Relaxed structures from a DFT study of interstitial Mn in Y2O3 (Ia-3)

They can include metastable forms and reference structures, such as a clean host or a free molecule. Learned potentials proposed many of the starting structures, and made any amorphous part.

A periodic cell (MnO48Y32, charge +1, atomic moments summing to 3.9 μB), relaxed in r2SCAN with forces of up to 0.13 eV/Å left:
81
Lattice="0 0 -10.6087 0 10.6087 0 10.6087 0 0" pbc="T T T"
Y 10.567 0.025 -10.578
Y 7.919 2.249 -10.585
Y 5.338 5.232 -10.578
Y 7.905 7.627 -10.569
Y 2.625 8.477 -10.586
Y 5.31 10.595 -10.578
Y 2.667 2.938 -10.543
Y 10.305 5.186 -10.469
O 3.812 1.342 -9.526
O 6.821 3.896 -9.54
O 1.516 6.694 -9.496
O 9.098 9.232 -9.535
O 9.541 1.502 -9.195
O 1.015 3.799 -9.193
O 6.315 6.756 -9.207
O 4.264 9.12 -9.194
O 6.679 1.004 -9.089
O 1.358 9.591 -9.087
O 3.961 4.194 -9.031
O 9.175 6.376 -9.026
Y 10.594 7.971 -8.26
Y 5.319 2.603 -8.246
Y 2.322 5.244 -7.872
Y 7.581 5.281 -7.902
Y 3.002 10.591 -7.905
Y 8.292 10.589 -7.912
Y 10.6 2.611 -7.562
Y 5.301 7.939 -7.588
O 1.373 1.002 -6.754
O 9.22 4.23 -6.788
O 3.931 6.326 -6.768
O 6.686 9.538 -6.762
O 4.265 1.449 -6.652
O 6.361 3.774 -6.652
O 1.039 6.777 -6.679
O 9.569 9.095 -6.646
O 9.119 1.345 -6.303
O 1.483 3.889 -6.299
O 6.806 6.666 -6.317
O 3.813 9.206 -6.319
Y 2.645 2.251 -5.295
Y 7.965 2.962 -5.269
Y 5.343 5.281 -5.317
Y 10.58 5.291 -5.301
Y 2.638 7.604 -5.304
Y 7.97 8.276 -5.261
Y 5.307 10.569 -5.27
Y 10.597 10.565 -5.246
O 3.852 3.865 -4.329
O 6.803 1.34 -4.237
O 9.126 6.663 -4.215
O 1.492 9.192 -4.214
O 1.026 1.485 -3.892
O 9.562 3.801 -3.9
O 1.394 6.289 -3.855
O 4.272 6.76 -3.916
O 6.348 9.079 -3.891
O 3.919 1.015 -3.792
O 6.672 4.233 -3.792
O 9.244 9.508 -3.751
Y 5.315 2.603 -2.986
Y 3.05 5.23 -2.855
Y 0.04 7.88 -2.901
Y 8.264 5.298 -2.65
Y 2.282 0.01 -2.641
Y 7.621 10.574 -2.633
Y 10.59 2.644 -2.286
Y 5.295 7.951 -2.288
O 9.222 1.044 -1.483
O 6.638 6.331 -1.472
O 3.909 9.572 -1.469
O 6.331 1.46 -1.358
O 4.232 3.785 -1.39
O 1.367 4.344 -1.416
O 9.487 6.748 -1.302
O 1.001 9.193 -1.349
O 1.472 1.407 -1.02
O 9.041 3.875 -1.046
O 3.796 6.678 -0.992
O 6.775 9.215 -1.025
Mn 2.204 5.786 -0.411

A periodic cell (MnO48Y32, charge +1, atomic moments summing to 1.8 μB), relaxed in r2SCAN with forces of up to 0.28 eV/Å left:
81
Lattice="0 0 -10.6087 0 10.6087 0 10.6087 0 0" pbc="T T T"
Y 7.933 2.276 -10.6
Y 5.357 5.246 -10.605
Y 10.435 5.292 -10.572
Y 7.917 7.62 -10.578
Y 2.618 8.363 -10.57
Y 5.324 10.564 -10.564
Y 10.558 10.573 -10.605
Mn 2.451 5.341 -10.5
O 3.842 1.308 -9.503
O 6.805 3.902 -9.539
O 1.493 6.716 -9.474
O 9.08 9.23 -9.535
O 1.177 3.944 -9.298
O 9.586 1.519 -9.236
O 3.887 4.275 -9.166
O 6.321 6.769 -9.216
O 4.25 9.089 -9.196
O 6.683 1.038 -9.086
O 9.192 6.37 -9.063
O 1.352 9.581 -9.092
Y 5.297 2.638 -8.277
Y 10.585 7.968 -8.251
Y 8.3 0.007 -7.927
Y 7.591 5.297 -7.918
Y 2.993 10.575 -7.903
Y 2.313 5.306 -7.797
Y 0.012 2.656 -7.615
Y 5.3 7.939 -7.583
O 1.37 1.041 -6.788
O 9.232 4.251 -6.801
O 6.681 9.558 -6.78
O 4.26 1.476 -6.66
O 6.337 3.797 -6.662
O 3.938 6.34 -6.731
O 9.555 9.124 -6.655
O 1.026 6.807 -6.626
O 9.142 1.4 -6.352
O 1.463 3.898 -6.302
O 6.795 6.671 -6.32
O 3.806 9.208 -6.309
Y 10.593 0.005 -5.28
Y 2.645 2.274 -5.285
Y 7.959 2.981 -5.29
Y 5.321 5.29 -5.27
Y 10.574 5.295 -5.275
Y 2.641 7.61 -5.257
Y 7.946 8.296 -5.284
Y 5.3 10.592 -5.288
O 6.804 1.353 -4.258
O 3.818 3.892 -4.28
O 9.094 6.67 -4.242
O 1.467 9.213 -4.245
O 1.034 1.484 -3.897
O 9.559 3.801 -3.9
O 4.242 6.771 -3.874
O 6.321 9.083 -3.893
O 3.915 1.01 -3.787
O 6.678 4.235 -3.79
O 1.355 6.319 -3.786
O 9.217 9.554 -3.793
Y 5.304 2.617 -2.994
Y 10.584 7.938 -2.973
Y 2.977 5.245 -2.714
Y 8.267 5.298 -2.654
Y 2.287 10.569 -2.655
Y 7.599 10.592 -2.641
Y 10.595 2.64 -2.28
Y 5.283 7.951 -2.296
O 9.21 1.038 -1.489
O 6.637 6.346 -1.495
O 3.908 9.533 -1.457
O 6.322 1.457 -1.357
O 4.25 3.751 -1.376
O 1.42 4.261 -1.405
O 9.513 6.794 -1.351
O 1.013 9.093 -1.359
O 1.449 1.31 -1.051
O 9.072 3.905 -1.044
O 6.781 9.212 -1.028
O 3.654 6.572 -0.944
Y 2.692 2.789 -0.016

A periodic cell (MnO48Y32, atomic moments summing to 2.9 μB), relaxed in r2SCAN with forces of up to 0.23 eV/Å left:
81
Lattice="0 0 -10.6087 0 10.6087 0 10.6087 0 0" pbc="T T T"
Y 0.148 0.046 -10.573
Y 5.277 0.036 -10.593
Y 7.939 2.287 -10.591
Y 0.026 5.255 -10.607
O 3.785 1.39 -9.565
O 6.784 3.943 -9.575
O 1.502 6.662 -9.566
O 9.228 9.24 -9.459
O 9.588 1.506 -9.21
O 1.059 3.785 -9.226
O 6.31 6.747 -9.228
O 4.265 9.128 -9.241
O 3.907 4.283 -9.138
O 9.252 6.306 -9.1
O 1.423 9.537 -9.094
O 6.644 1.14 -9.024
Y 5.272 2.69 -8.284
Y 0.028 7.935 -8.281
Y 3.005 0.004 -7.95
Y 2.305 5.299 -7.951
Y 7.595 5.29 -7.952
Y 8.265 0.037 -7.901
Y 10.606 2.659 -7.597
Y 5.31 7.964 -7.637
O 1.377 1.044 -6.81
O 9.223 4.272 -6.79
O 3.919 6.353 -6.808
O 6.669 9.567 -6.793
O 4.236 1.512 -6.682
O 6.332 3.832 -6.686
O 1.041 6.788 -6.671
O 9.564 9.107 -6.683
O 6.789 6.683 -6.36
O 3.793 9.227 -6.357
O 9.117 1.391 -6.318
O 1.484 3.933 -6.335
Y 5.269 0 -5.337
Y 2.634 2.312 -5.302
Y 7.947 3.023 -5.325
Y 5.291 5.32 -5.313
Y 10.605 5.314 -5.289
Y 2.636 7.613 -5.303
Y 7.953 8.288 -5.324
Y 0.012 10.596 -5.324
O 6.752 1.412 -4.339
O 3.792 3.94 -4.276
O 9.101 6.681 -4.252
O 1.48 9.223 -4.257
O 6.326 9.124 -3.98
O 1.031 1.481 -3.931
O 9.563 3.794 -3.928
O 4.242 6.801 -3.943
O 9.219 9.583 -3.867
O 3.916 1.044 -3.821
O 6.673 4.267 -3.829
O 1.353 6.366 -3.796
Y 5.284 2.667 -3.018
Y 10.566 7.986 -2.955
Y 7.6 0.056 -2.812
Y 2.975 5.309 -2.665
Y 8.309 5.264 -2.67
Y 2.319 10.594 -2.671
Y 5.281 7.956 -2.351
Y 10.597 2.629 -2.31
O 9.207 0.986 -1.466
O 1.371 4.24 -1.509
O 6.671 6.321 -1.528
O 3.926 9.564 -1.494
O 6.329 1.525 -1.412
O 4.243 3.813 -1.401
O 9.599 6.693 -1.39
O 1.083 9.118 -1.366
O 6.725 9.262 -1.219
O 1.523 1.392 -1.075
O 3.811 6.677 -1.066
O 9.121 3.888 -1.043
Mn 8.103 9.874 -0.162
Y 2.663 3.009 -0.013
Y 5.284 5.283 -0.019
Y 7.972 7.379 -0.012
Y 2.674 8.279 -0.004

A periodic cell (MnO48Y32, atomic moments summing to 2.9 μB), relaxed in r2SCAN with forces of up to 0.26 eV/Å left:
81
Lattice="0 0 -10.6087 0 10.6087 0 10.6087 0 0" pbc="T T T"
Y 10.565 0.027 -10.592
Y 2.649 2.987 -10.57
Y 5.291 5.261 -10.573
Y 7.904 7.617 -10.598
Y 10.42 5.239 -10.547
O 3.803 1.334 -9.559
O 6.797 3.895 -9.555
O 9.084 9.232 -9.555
O 1.362 6.656 -9.461
O 9.527 1.498 -9.211
O 0.998 3.779 -9.193
O 6.322 6.765 -9.224
O 4.272 9.13 -9.217
O 6.678 0.997 -9.128
O 9.161 6.362 -9.073
O 1.338 9.581 -9.096
O 3.943 4.134 -9.01
Y 5.315 2.587 -8.27
Y 10.563 7.962 -8.27
Y 2.323 5.252 -7.899
Y 7.579 5.277 -7.937
Y 2.99 10.592 -7.944
Y 8.28 10.592 -7.938
Y 10.591 2.625 -7.584
Y 5.275 7.929 -7.622
O 1.362 1.007 -6.778
O 9.208 4.237 -6.798
O 3.919 6.324 -6.781
O 6.668 9.536 -6.793
O 4.254 1.445 -6.673
O 6.353 3.767 -6.669
O 1.024 6.786 -6.676
O 9.547 9.106 -6.657
O 9.101 1.349 -6.321
O 1.47 3.893 -6.31
O 6.795 6.663 -6.343
O 3.798 9.207 -6.345
Y 2.639 2.259 -5.315
Y 7.958 2.972 -5.284
Y 5.319 5.279 -5.331
Y 10.576 5.294 -5.313
Y 2.632 7.603 -5.316
Y 7.952 8.277 -5.288
Y 5.294 10.571 -5.297
Y 10.589 10.579 -5.269
O 6.791 1.345 -4.263
O 3.836 3.869 -4.332
O 9.108 6.667 -4.239
O 1.485 9.208 -4.241
O 4.264 6.767 -3.971
O 1.022 1.496 -3.912
O 9.56 3.804 -3.914
O 1.371 6.303 -3.862
O 6.346 9.09 -3.927
O 3.912 1.02 -3.814
O 6.67 4.24 -3.811
O 9.234 9.52 -3.778
Y 5.304 2.619 -3.001
Y 0.027 7.899 -2.936
Y 3.004 5.236 -2.815
Y 2.275 0.016 -2.656
Y 8.264 5.298 -2.656
Y 7.614 10.586 -2.655
Y 10.603 2.663 -2.289
Y 5.297 7.938 -2.334
O 9.219 1.049 -1.497
O 6.652 6.33 -1.482
O 3.909 9.573 -1.514
O 6.338 1.466 -1.385
O 4.252 3.767 -1.398
O 1.4 4.334 -1.421
O 0.988 9.199 -1.375
O 9.492 6.775 -1.347
O 3.844 6.65 -1.192
O 9.063 3.89 -1.059
O 6.775 9.217 -1.058
O 1.464 1.403 -1.035
Mn 2.427 5.953 -0.204
Y 7.92 2.274 0
Y 2.613 8.462 -0.01
Y 5.293 10.598 -0.004

A periodic cell (MnO48Y32, atomic moments summing to 0.9 μB), relaxed in r2SCAN with forces of up to 0.24 eV/Å left:
81
Lattice="0 0 -10.6087 0 10.6087 0 10.6087 0 0" pbc="T T T"
Y 5.279 0.05 -10.589
Y 2.701 8.258 -10.594
O 3.76 1.383 -9.565
O 1.501 6.65 -9.569
O 6.754 3.963 -9.546
O 8.984 9.124 -9.377
O 9.476 1.322 -9.323
O 1.018 3.758 -9.261
O 6.336 6.798 -9.241
O 4.277 9.13 -9.226
O 3.89 4.28 -9.149
O 9.245 6.288 -9.13
O 1.394 9.481 -9.078
O 6.598 1.113 -9.022
Y 5.25 2.686 -8.27
Y 10.583 7.918 -8.273
Y 2.287 5.282 -7.964
Y 7.599 5.314 -7.96
Y 8.23 0.008 -7.874
Y 2.99 10.595 -7.95
Y 10.587 2.621 -7.65
Y 5.298 7.945 -7.62
O 1.356 1.034 -6.831
O 9.218 4.245 -6.821
O 3.908 6.329 -6.806
O 6.646 9.541 -6.77
O 4.227 1.489 -6.677
O 6.326 3.825 -6.676
O 1.03 6.768 -6.684
O 9.563 9.098 -6.654
O 1.449 3.893 -6.377
O 9.123 1.392 -6.35
O 6.786 6.677 -6.349
O 3.792 9.216 -6.347
Y 2.623 2.31 -5.314
Y 7.946 3.005 -5.319
Y 5.294 5.312 -5.303
Y 10.597 5.292 -5.306
Y 2.632 7.597 -5.309
Y 7.955 8.282 -5.307
Y 0.004 10.597 -5.317
Y 5.279 10.601 -5.312
O 6.768 1.392 -4.317
O 3.785 3.936 -4.284
O 9.11 6.676 -4.265
O 1.49 9.222 -4.279
O 1.036 1.479 -3.943
O 9.56 3.799 -3.936
O 4.257 6.815 -3.922
O 6.336 9.102 -3.935
O 9.229 9.572 -3.857
O 3.922 1.049 -3.828
O 6.675 4.266 -3.822
O 1.362 6.346 -3.817
Y 5.297 2.657 -3.019
Y 10.587 7.982 -2.97
Y 2.984 5.308 -2.666
Y 8.307 5.291 -2.669
Y 2.351 10.585 -2.692
Y 7.618 10.604 -2.743
Y 10.585 2.628 -2.318
Y 5.317 7.959 -2.315
O 9.165 1.089 -1.482
O 1.375 4.242 -1.524
O 6.688 6.346 -1.516
O 3.979 9.571 -1.493
O 6.317 1.522 -1.387
O 4.262 3.823 -1.402
O 9.6 6.738 -1.401
O 1.178 9.061 -1.403
O 1.54 1.387 -1.129
O 3.822 6.678 -1.06
O 9.114 3.935 -1.049
O 6.852 9.274 -1.013
Mn 8.348 10.335 -0.148
Y 7.899 2.393 0
Y 2.658 3.002 -0.033
Y 0.018 5.285 -0.022
Y 5.296 5.315 -0.01
Y 8.003 7.547 -0.031
Y 0.223 10.58 -0.028

A periodic cell (MnO48Y32, atomic moments summing to 4.4 μB), relaxed in r2SCAN with forces of up to 0.18 eV/Å left:
81
Lattice="0 0 -10.6087 0 10.6087 0 10.6087 0 0" pbc="T T T"
Y 7.92 2.322 -10.567
Y 0.303 0.091 -10.486
Y 7.888 7.457 -10.529
Y 5.365 10.572 -10.517
O 3.788 1.368 -9.563
O 6.774 3.931 -9.57
O 1.489 6.649 -9.573
O 9.285 9.202 -9.635
O 9.586 1.474 -9.23
O 1.038 3.778 -9.228
O 6.265 6.657 -9.211
O 4.216 9.109 -9.226
O 3.888 4.272 -9.133
O 9.212 6.307 -9.101
O 6.632 1.187 -8.997
O 1.441 9.514 -9.049
Y 5.25 2.692 -8.264
Y 0.018 7.917 -8.304
Y 8.217 10.556 -8
Y 3.017 0 -7.933
Y 2.3 5.301 -7.943
Y 7.576 5.28 -7.938
Y 5.369 8.009 -7.67
Y 10.578 2.652 -7.595
O 1.365 1.05 -6.822
O 9.216 4.274 -6.782
O 3.919 6.359 -6.809
O 4.212 1.52 -6.665
O 6.317 3.837 -6.673
O 1.028 6.786 -6.673
O 9.546 9.093 -6.734
O 6.668 9.608 -6.712
O 6.79 6.689 -6.352
O 9.083 1.369 -6.349
O 1.466 3.933 -6.333
O 3.798 9.226 -6.347
Y 10.602 10.593 -5.358
Y 5.24 0.009 -5.335
Y 2.613 2.319 -5.29
Y 7.941 3.019 -5.335
Y 5.282 5.333 -5.31
Y 10.596 5.321 -5.277
Y 2.633 7.615 -5.307
Y 7.951 8.291 -5.337
O 6.722 1.433 -4.352
O 3.786 3.942 -4.271
O 1.466 9.226 -4.255
O 9.097 6.695 -4.235
O 6.309 9.126 -3.961
O 1.014 1.468 -3.935
O 9.555 3.796 -3.92
O 4.237 6.808 -3.929
O 9.202 9.596 -3.894
O 3.907 1.058 -3.808
O 6.669 4.274 -3.814
O 1.341 6.378 -3.784
Y 5.277 2.67 -3.004
Y 7.541 0.051 -2.899
Y 10.548 8.006 -2.927
Y 2.961 5.309 -2.668
Y 2.338 10.583 -2.673
Y 8.303 5.286 -2.65
Y 10.603 2.633 -2.314
Y 5.294 7.942 -2.329
O 9.239 0.934 -1.455
O 1.355 4.241 -1.51
O 6.671 6.323 -1.48
O 3.972 9.551 -1.482
O 6.365 1.483 -1.409
O 4.234 3.802 -1.4
O 9.562 6.728 -1.357
O 1.11 9.139 -1.342
O 6.839 9.208 -1.175
O 1.556 1.408 -1.096
O 3.806 6.662 -1.068
O 9.112 3.872 -1.047
Mn 8.399 10.068 -0.476
Y 2.669 3.009 -0.005
Y 0 5.269 -0.001
Y 5.269 5.264 -0.016
Y 2.691 8.258 0

A periodic cell (MnO48Y32, atomic moments summing to 2.9 μB), relaxed in r2SCAN with forces of up to 0.23 eV/Å left:
81
Lattice="0 0 -10.6087 0 10.6087 0 10.6087 0 0" pbc="T T T"
O 3.902 1.406 -9.626
O 6.8 3.947 -9.593
O 1.496 6.673 -9.596
O 9.094 9.225 -9.607
O 9.523 1.564 -9.277
O 1.04 3.854 -9.254
O 6.348 6.799 -9.252
O 4.313 9.097 -9.277
O 1.352 9.435 -9.254
O 9.214 6.315 -9.158
O 6.694 1.05 -9.144
O 3.931 4.27 -9.133
Y 5.345 2.689 -8.338
Y 10.561 7.875 -8.302
Mn 0.846 0.026 -7.984
Y 3.323 0.017 -7.978
Y 8.332 0.015 -7.976
Y 2.321 5.321 -7.978
Y 7.597 5.322 -7.978
Y 10.558 2.771 -7.654
Y 5.345 7.953 -7.617
O 9.213 4.327 -6.798
O 3.931 6.372 -6.822
O 6.692 9.59 -6.811
O 1.353 1.213 -6.704
O 4.312 1.545 -6.679
O 6.349 3.843 -6.704
O 1.04 6.787 -6.702
O 9.523 9.074 -6.677
O 1.495 3.971 -6.359
O 6.799 6.695 -6.361
O 9.094 1.418 -6.348
O 3.901 9.235 -6.327
Y 5.349 0.027 -5.291
Y 2.664 2.358 -5.295
Y 7.953 3.03 -5.317
Y 0.009 5.328 -5.306
Y 5.295 5.329 -5.321
Y 2.64 7.66 -5.347
Y 7.948 8.302 -5.311
Y 10.566 0.017 -5.244
O 6.814 1.41 -4.264
O 3.817 3.958 -4.271
O 9.116 6.694 -4.272
O 1.488 9.256 -4.267
O 4.255 6.826 -3.957
O 1.055 1.517 -3.923
O 9.569 3.829 -3.944
O 6.349 9.139 -3.937
O 3.941 1.075 -3.822
O 6.676 4.291 -3.828
O 1.388 6.369 -3.83
O 9.222 9.565 -3.8
Y 5.309 2.681 -3.007
Y 0.008 7.96 -3.015
Y 2.326 0.017 -2.674
Y 7.609 0.017 -2.674
Y 3.001 5.322 -2.672
Y 8.301 5.319 -2.672
Y 0.007 2.683 -2.331
Y 5.307 7.963 -2.341
O 9.22 1.08 -1.548
O 1.389 4.272 -1.518
O 6.676 6.352 -1.519
O 3.941 9.57 -1.523
O 6.349 1.504 -1.411
O 4.254 3.816 -1.39
O 9.568 6.814 -1.402
O 1.056 9.126 -1.425
O 1.488 1.387 -1.08
O 9.117 3.949 -1.07
O 3.819 6.685 -1.073
O 6.815 9.233 -1.086
Y 5.351 0.007 -0.055
Y 10.563 0.015 -0.109
Y 2.664 8.287 -0.053
Y 7.948 2.34 -0.035
Y 2.641 2.981 0.001
Y 0.012 5.316 -0.042
Y 5.295 5.311 -0.026
Y 7.953 7.613 -0.03

A periodic cell (MnO48Y32, atomic moments summing to 2.7 μB), relaxed in r2SCAN with forces of up to 0.11 eV/Å left:
81
Lattice="0 0 -10.6087 0 10.6087 0 10.6087 0 0" pbc="T T T"
Y 7.954 2.301 -10.587
Y 2.623 2.992 -10.595
Y 7.928 7.606 -10.607
O 3.803 1.387 -9.57
O 6.784 3.925 -9.565
O 1.489 6.653 -9.582
O 9.077 9.208 -9.582
O 9.592 1.425 -9.159
O 1.021 3.832 -9.226
O 6.315 6.798 -9.223
O 4.265 9.123 -9.227
O 6.647 1.065 -9.133
O 3.908 4.267 -9.11
O 9.191 6.303 -9.14
O 1.376 9.467 -9.146
Y 5.285 2.668 -8.302
Y 10.576 7.864 -8.316
Mn 0.295 0.012 -7.95
Y 3.028 0.01 -7.95
Y 8.211 0.009 -7.95
Y 2.304 5.314 -7.95
Y 7.573 5.315 -7.95
Y 10.576 2.765 -7.584
Y 5.285 7.961 -7.597
O 1.376 1.165 -6.755
O 9.19 4.326 -6.759
O 3.908 6.362 -6.789
O 6.646 9.562 -6.768
O 4.266 1.507 -6.672
O 6.316 3.83 -6.677
O 1.021 6.796 -6.674
O 9.595 9.203 -6.741
O 9.077 1.42 -6.319
O 1.489 3.977 -6.318
O 6.784 6.704 -6.335
O 3.803 9.242 -6.329
Y 5.283 0.009 -5.281
Y 2.653 2.345 -5.287
Y 7.929 3.023 -5.292
Y 5.29 5.33 -5.291
Y 10.591 5.33 -5.277
Y 2.622 7.637 -5.305
Y 7.956 8.328 -5.314
Y 10.576 0.052 -5.219
O 6.779 1.392 -4.251
O 9.094 6.704 -4.257
O 1.473 9.256 -4.251
O 3.808 3.948 -4.248
O 1.06 1.538 -3.895
O 9.549 3.825 -3.911
O 4.236 6.819 -3.925
O 6.344 9.116 -3.926
O 3.922 1.062 -3.794
O 6.662 4.284 -3.798
O 1.364 6.363 -3.797
O 9.202 9.568 -3.792
Y 5.297 2.67 -2.983
Y 10.597 7.96 -2.992
Y 2.312 0.009 -2.646
Y 7.581 0.011 -2.646
Y 2.984 5.316 -2.645
Y 8.284 5.314 -2.645
Y 10.594 2.668 -2.299
Y 5.295 7.96 -2.31
O 9.201 1.061 -1.499
O 1.364 4.264 -1.496
O 6.661 6.346 -1.494
O 3.921 9.568 -1.495
O 6.343 1.513 -1.367
O 4.236 3.811 -1.368
O 9.549 6.805 -1.379
O 1.06 9.091 -1.396
O 1.474 1.373 -1.043
O 9.094 3.926 -1.032
O 3.808 6.681 -1.042
O 6.779 9.237 -1.043
Y 10.577 10.578 -0.072
Y 5.285 0.011 -0.009
Y 5.29 5.298 0
Y 10.593 5.3 -0.015
Y 2.653 8.284 -0.004

A periodic cell (MnO96Y64, charge +3, atomic moments summing to 3.8 μB), relaxed in r2SCAN:
161
Lattice="-10.6087 -10.6087 0 -10.6087 0 -10.6087 0 -10.6087 -10.6087" pbc="T T T"
O -12.083 -11.968 -20.228
O -14.864 -14.414 -19.843
O -17.284 -16.951 -19.733
Y -13.601 -15.917 -18.563
Y -13.004 -10.813 -18.62
Y -15.936 -13.292 -18.224
Y -10.422 -7.905 -18.217
O -17.292 -14.872 -17.393
O -14.56 -11.694 -17.409
O -9.268 -9.586 -17.401
O -16.979 -19.733 -17.289
O -14.871 -17.412 -17.287
O -11.679 -12.077 -17.308
O -12.396 -9.093 -17.228
O -19.677 -17.275 -16.96
O -14.427 -14.546 -16.95
Y -13.259 -18.231 -15.921
Y -21.176 -15.887 -15.904
Y -15.911 -15.922 -15.911
Y -18.554 -13.599 -15.898
Y -13.281 -12.939 -15.893
Y -10.584 -10.668 -15.893
Y -15.914 -10.612 -15.902
Y -7.945 -8.313 -15.888
O -14.429 -19.853 -14.874
O -17.42 -17.301 -14.856
O -12.095 -14.527 -14.879
O -9.138 -11.981 -14.904
O -14.393 -9.244 -14.822
O -9.615 -9.129 -14.556
O -11.646 -17.399 -14.549
O -16.954 -14.428 -14.518
O -14.873 -12.101 -14.532
O -11.591 -6.762 -14.501
O -14.538 -16.968 -14.417
O -19.831 -14.869 -14.414
O -9.223 -14.861 -14.422
O -11.988 -11.645 -14.435
O -6.702 -9.576 -14.428
Y -15.93 -18.571 -13.633
Y -10.611 -13.272 -13.602
Y -18.214 -15.914 -13.263
Y -12.924 -15.897 -13.296
Y -8.31 -10.611 -13.258
Y -3.02 -10.646 -13.286
Y -13.599 -10.628 -13.226
Y -12.894 -5.272 -13.236
Y -10.59 -18.549 -12.945
Y -15.912 -13.254 -12.918
Y -5.308 -13.267 -12.908
Y -10.595 -7.956 -12.888
O -11.99 -20.175 -12.1
O -9.237 -16.957 -12.102
O -14.536 -14.881 -12.086
O -17.301 -11.664 -12.098
O -6.692 -11.655 -12.104
O -11.986 -9.559 -12.103
O -9.213 -6.342 -12.093
O -11.651 -14.423 -11.989
O -20.194 -12.08 -11.975
O -9.569 -12.099 -12.002
O -4.324 -9.156 -12.019
O -14.877 -9.126 -11.973
O -6.3 -6.789 -11.965
O -11.642 -3.808 -11.99
O -12.129 -17.28 -11.701
O -6.799 -14.537 -11.663
O -9.104 -9.225 -11.665
O -17.386 -14.544 -11.617
O -14.428 -11.998 -11.642
O -3.828 -11.987 -11.632
O -12.095 -6.674 -11.647
Y -2.701 -8.289 -10.845
Y -7.93 -18.225 -10.621
Y -15.938 -15.858 -10.628
Y -10.609 -15.913 -10.619
Y -13.243 -13.588 -10.627
Y -18.56 -12.909 -10.602
Y -7.969 -12.926 -10.621
Y -15.913 -10.609 -10.598
Y -10.613 -10.605 -10.609
Y -5.347 -10.639 -10.615
Y -13.264 -8.295 -10.6
Y -7.971 -7.604 -10.634
Y -15.907 -5.306 -10.607
Y -10.606 -5.303 -10.601
Y -13.265 -3.013 -10.623
O -9.121 -14.542 -9.578
O -12.097 -11.981 -9.57
O -6.847 -9.251 -9.561
O -17.415 -9.238 -9.561
O -14.42 -6.679 -9.563
O -9.11 -3.913 -9.563
O -3.52 -6.823 -9.3
O -9.536 -17.418 -9.243
O -14.844 -14.45 -9.213
O -16.965 -12.117 -9.22
O -6.362 -12.115 -9.229
O -11.652 -9.116 -9.233
O -9.546 -6.794 -9.232
O -11.964 -14.833 -9.112
O -9.232 -11.654 -9.127
O -14.542 -9.567 -9.107
O -3.967 -9.515 -9.06
O -1.338 -8.818 -9.128
O -6.65 -6.329 -9.121
O -11.98 -4.239 -9.114
O -9.246 -1.008 -9.13
Y -10.588 -13.235 -8.296
Y -15.912 -7.954 -8.294
Y -5.5 -8.01 -8.303
Y -10.587 -2.66 -8.311
Y -8.267 -15.876 -7.974
Y -18.214 -10.615 -7.958
Y -12.923 -10.61 -7.958
Mn -2.659 -7.965 -7.963
Y -8.31 -5.302 -7.955
Y -7.649 -10.65 -7.937
Y -2.909 -5.11 -7.9
Y -10.612 -7.964 -7.618
Y -5.327 -2.65 -7.602
O -14.544 -11.679 -6.798
O -9.24 -9.575 -6.787
O -3.966 -7.105 -6.793
O -11.982 -6.351 -6.805
O -1.336 -6.394 -6.843
O -6.67 -4.301 -6.781
O -9.552 -14.41 -6.682
O -11.66 -12.112 -6.678
O -6.381 -9.107 -6.669
O -9.559 -3.8 -6.693
O -9.109 -6.679 -6.352
O -6.805 -1.396 -6.35
O -6.794 -11.984 -6.333
O -12.104 -9.239 -6.349
O -3.831 -3.952 -6.294
Y -13.259 -12.906 -5.29
Y -10.617 -10.611 -5.305
Y -7.985 -8.3 -5.291
Y -10.611 -5.308 -5.315
Y -7.964 -3.007 -5.311
Y -5.31 -0.007 -5.312
Y -5.34 -5.28 -5.243
Y -2.603 -7.626 -5.074
O -6.788 -6.688 -4.265
O -1.478 -3.93 -4.279
O -9.116 -11.989 -4.248
O -9.566 -9.121 -3.92
O -6.33 -3.835 -3.936
O -4.273 -1.502 -3.922
O -11.996 -11.66 -3.804
O -6.677 -9.568 -3.81
O -3.924 -6.35 -3.816
Y -10.607 -13.258 -3.003
Y -5.324 -7.976 -2.969
Y -8.292 -10.609 -2.662
Y -7.623 -5.307 -2.641
O -3.919 -4.258 -1.5
O -6.348 -6.796 -1.384
O -9.127 -9.228 -1.038
Y -10.576 -10.633 -0.058
